Calculated properties

HSE06 hybrid DFT predicts that KBaAgVSe₄ [I4̄] has an average volume per atom of 29.6 A^3/atom.

PET-OMAD-S (machine-learned potential) predicts that Be₈SeO₇ [P3m1] has an average volume per atom of 8.0 A^3/atom.

DFT (PBEsol) gives Ir₃Mg [Cmmm] an average volume per atom of 14.3 A^3/atom.

MACE-MPA-0 (machine-learned potential) gives ScPdAg₄ [F4̄3m] an average volume per atom of 18.7 A^3/atom.

PET-OMAD-S (machine-learned potential) gives ordered Nb₀.₅Ta₀.₅Mo₂ [Cmm2] an average volume per atom of 16.0 A^3/atom.

DFT (PBEsol) gives LaRhAsO [P4/nmm] an average volume per atom of 17.6 A^3/atom.

MS-PBEl predicts that V4Si3Ge [R3] has an average volume per atom of 13.4 A^3/atom.

SCAN+rVV10 predicts that MgSe [R3m] has an average volume per atom of 25.9 A^3/atom.

HSE06 hybrid DFT predicts that Nb5Mo3 [P4/mmm] (at 1.5 GPa) has an average volume per atom of 16.7 A^3/atom.

DFT-LDA gives Hf₂Ge [I4/mcm] an average volume per atom of 18.4 A^3/atom.

optB88-vdW predicts that Cs₂HfCl₄Br₂ [C2/m] has an average volume per atom of 32.0 A^3/atom.

DFT (PBEsol) gives ZrHgSe₂ [R3m] an average volume per atom of 26.0 A^3/atom.

DFT (PBEsol) gives Cs₃AuBr₂ [Immm] an average volume per atom of 46.1 A^3/atom.

optB88-vdW predicts that Fe2P-type Pt₂Ge [P6̄2m] has an average volume per atom of 16.1 A^3/atom.

r2SCAN+SOC predicts that bcc Ta has an average volume per atom of 18.1 A^3/atom. Experiment gives it a volume of 18.01 Å³/atom (diffraction).

r2SCAN meta-GGA predicts that K₂ThSnSe₄ [P2/m] has an average volume per atom of 31.4 A^3/atom.